Computed values

SrBiO3 in No. 12 | HSE | threshold energy for strong absorption (10 per micrometer): 1.904 eV | reflectance (589 nm): 43.35 % | real refractive index (589 nm): 3.685 | imaginary part of the refractive index at 589 nm: 2.017 | real refractive index (193 nm): 2.376 | imaginary part of the refractive index at 193 nm: 0.877
Na2Se5 in No. 12, applied [001]–[010] shear of +0.75% | GGA-PBEsol | threshold energy for strong absorption (10 per micrometer): 0.848 eV | reflectance (589 nm): 48.63 % | real refractive index (589 nm): 3.859 | imaginary part of the refractive index at 589 nm: 2.537 | real refractive index (193 nm): 1.506 | imaginary part of the refractive index at 193 nm: 1.427
MoSe2 in No. 187, under 1.5 GPa | rev-vdW-DF2 | threshold energy for strong absorption (10 per micrometer): 1.722 eV | reflectance (589 nm): 46.84 % | real refractive index (589 nm): 4.913 | imaginary part of the refractive index at 589 nm: 1.417 | real refractive index (193 nm): 1.136 | imaginary part of the refractive index at 193 nm: 1.956 [experiment: MoSe2 (2H, P63/mmc) at ambient pressure: refractive index 4.8 (at 630 nm, Kramers-Kronig reflectivity)]
In2CS in I-42d | r²SCAN | threshold energy for strong absorption (10 per micrometer): 2.544 eV | reflectance (589 nm): 25.91 % | real refractive index (589 nm): 3.041 | imaginary part of the refractive index at 589 nm: 0.295 | real refractive index (193 nm): 1.880 | imaginary part of the refractive index at 193 nm: 2.024
γ-Si3N4, (111) in-plane biaxial strain of +3% | DD-RSH-CAM | threshold energy for strong absorption (10 per micrometer): 7.242 eV | reflectance (589 nm): 13.32 % | real refractive index (589 nm): 2.150 | imaginary part of the refractive index at 589 nm: 0.000 | real refractive index (193 nm): 2.538 | imaginary part of the refractive index at 193 nm: 0.035 [experiment: unstrained Si3N4 (amorphous): refractive index 2.05]
Zn8SeTe7 in No. 25, applied [100]–[001] shear of +2.4% | HSE | threshold energy for strong absorption (10 per micrometer): 3.215 eV | reflectance (589 nm): 24.44 % | real refractive index (589 nm): 2.955 | real refractive index (193 nm): 1.655
In2Al6Sb5As3 in No. 156 | HSE | threshold energy for strong absorption (10 per micrometer): 2.688 eV | reflectance (589 nm): 32.13 % | real refractive index (589 nm): 3.609 | imaginary part of the refractive index at 589 nm: 0.160 | real refractive index (193 nm): 1.146 | imaginary part of the refractive index at 193 nm: 2.478
epsilon-FeSi, (110) in-plane biaxial strain of -1.5% | r²SCAN | threshold energy for strong absorption (10 per micrometer): 0.840 eV | reflectance (589 nm): 48.26 % | real refractive index (589 nm): 4.298 | imaginary part of the refractive index at 589 nm: 2.271 | real refractive index (193 nm): 2.974 | imaginary part of the refractive index at 193 nm: 2.245
LaLu2TaO7 in No. 63, +1.5% (001) biaxial strain, out-of-plane dimension fixed | HSE | threshold energy for strong absorption (10 per micrometer): 5.849 eV | reflectance (589 nm): 11.73 % | real refractive index (589 nm): 2.042 | imaginary part of the refractive index at 589 nm: 0.000 | real refractive index (193 nm): 2.805 | imaginary part of the refractive index at 193 nm: 0.638
As4GeS8 in No. 216 | r²SCAN | threshold energy for strong absorption (10 per micrometer): 1.859 eV | reflectance (589 nm): 37.88 % | real refractive index (589 nm): 4.089 | imaginary part of the refractive index at 589 nm: 0.657 | real refractive index (193 nm): 1.624 | imaginary part of the refractive index at 193 nm: 2.133
BaTi2SnO6 in No. 123 | HSEsol | threshold energy for strong absorption (10 per micrometer): 3.629 eV | reflectance (589 nm): 20.39 % | real refractive index (589 nm): 2.646 | imaginary part of the refractive index at 589 nm: 0.000 | real refractive index (193 nm): 2.237 | imaginary part of the refractive index at 193 nm: 1.794
H2Ca2O3 in No. 164, uniaxially strained by +1.6% along [11-20] | HSE | threshold energy for strong absorption (10 per micrometer): 6.667 eV | reflectance (589 nm): 6.233 % | real refractive index (589 nm): 1.665 | imaginary part of the refractive index at 589 nm: 0.000 | real refractive index (193 nm): 2.019 | imaginary part of the refractive index at 193 nm: 0.099
Ba2Y2O5 in No. 14 | HSE (remark: doubtful: the cell's symmetry or starting geometry may have kept it from a lower structure) | threshold energy for strong absorption (10 per micrometer): 5.855 eV | reflectance (589 nm): 7.339 % | real refractive index (589 nm): 1.743 | real refractive index (193 nm): 2.299 | imaginary part of the refractive index at 193 nm: 0.389
MgAl2O4 spinel in No. 227, uniaxially strained by -1.5% along [111] | r2SCAN-L (remark: doubtful: the k-mesh, or the interpolation on it, may be too coarse) | threshold energy for strong absorption (10 per micrometer): 6.471 eV
2H-WTe2 in No. 194 | DD-RSH-CAM | threshold energy for strong absorption (10 per micrometer): 1.645 eV | reflectance (589 nm): 41.16 % | real refractive index (589 nm): 4.354 | imaginary part of the refractive index at 589 nm: 0.967 | real refractive index (193 nm): 1.495 | imaginary part of the refractive index at 193 nm: 2.437
CdZnS2 in Amm2 | HSE | threshold energy for strong absorption (10 per micrometer): 3.357 eV | reflectance (589 nm): 21.74 % | real refractive index (589 nm): 2.746 | imaginary part of the refractive index at 589 nm: 0.055 | real refractive index (193 nm): 2.094 | imaginary part of the refractive index at 193 nm: 1.937
BaIn4O7 in Pmmn | HSE | threshold energy for strong absorption (10 per micrometer): 3.572 eV | reflectance (589 nm): 10.36 % | real refractive index (589 nm): 1.949 | imaginary part of the refractive index at 589 nm: 0.000 | real refractive index (193 nm): 2.021 | imaginary part of the refractive index at 193 nm: 0.539
BaZn2As2 in P-3m1, +2% biaxial strain in the (0001) plane | r2SCAN-L | threshold energy for strong absorption (10 per micrometer): 1.587 eV | reflectance (589 nm): 41.48 % | real refractive index (589 nm): 3.964 | imaginary part of the refractive index at 589 nm: 1.567 | real refractive index (193 nm): 1.059 | imaginary part of the refractive index at 193 nm: 2.199
Cd2SeS in No. 26 | r²SCAN | threshold energy for strong absorption (10 per micrometer): 3.048 eV | reflectance (589 nm): 20.06 % | real refractive index (589 nm): 2.594 | imaginary part of the refractive index at 589 nm: 0.251 | real refractive index (193 nm): 2.430 | imaginary part of the refractive index at 193 nm: 1.405 [experiment: Cd2SeS (alloy, P63mc): refractive index 2.35 (film, transmission)]
B1 MgTe | TPSS | threshold energy for strong absorption (10 per micrometer): 2.631 eV | reflectance (589 nm): 30.19 % | real refractive index (589 nm): 3.439 | imaginary part of the refractive index at 589 nm: 0.000 | real refractive index (193 nm): 1.349 | imaginary part of the refractive index at 193 nm: 2.696
ScHSSe in No. 36, (010) in-plane biaxial strain of +1% | HSE06+D3(BJ) | threshold energy for strong absorption (10 per micrometer): 3.147 eV | reflectance (589 nm): 18.26 % | real refractive index (589 nm): 2.492 | imaginary part of the refractive index at 589 nm: 0.000 | real refractive index (193 nm): 1.739 | imaginary part of the refractive index at 193 nm: 1.416
Pb3CdSe4 in Amm2, at 3 GPa | r2SCAN+rVV10 | threshold energy for strong absorption (10 per micrometer): 1.695 eV | reflectance (589 nm): 48.32 % | real refractive index (589 nm): 4.933 | real refractive index (193 nm): 1.124 | imaginary part of the refractive index at 193 nm: 1.954
chalcopyrite AgAlSe2 in No. 122, uniaxially strained by -1.6% along [110] | HSE | threshold energy for strong absorption (10 per micrometer): 3.906 eV | reflectance (589 nm): 18.41 % | real refractive index (589 nm): 2.503 | imaginary part of the refractive index at 589 nm: 0.000 | real refractive index (193 nm): 2.478 | imaginary part of the refractive index at 193 nm: 1.624 [experiment: unstrained AgAlSe2 (chalcopyrite, I-42d): refractive index 2.47]
AgCd2InS4 in No. 8 | HSE | threshold energy for strong absorption (10 per micrometer): 3.671 eV | reflectance (589 nm): 17.97 % | real refractive index (589 nm): 2.454 | imaginary part of the refractive index at 589 nm: 0.193 | real refractive index (193 nm): 2.530 | imaginary part of the refractive index at 193 nm: 1.378